Calculated properties

r²SCAN predicts that Cl4 K2 Pd1 [P4/mmm, #123] has a computed band gap E_g of 1.72 eV. As measured, it has an optical gap of 1.83 eV (single crystal, 8 K, optical absorption).
r²SCAN+rVV10 predicts that Rb2LiAs [Cmcm] has a ΔE_f of -0.57 eV per atom.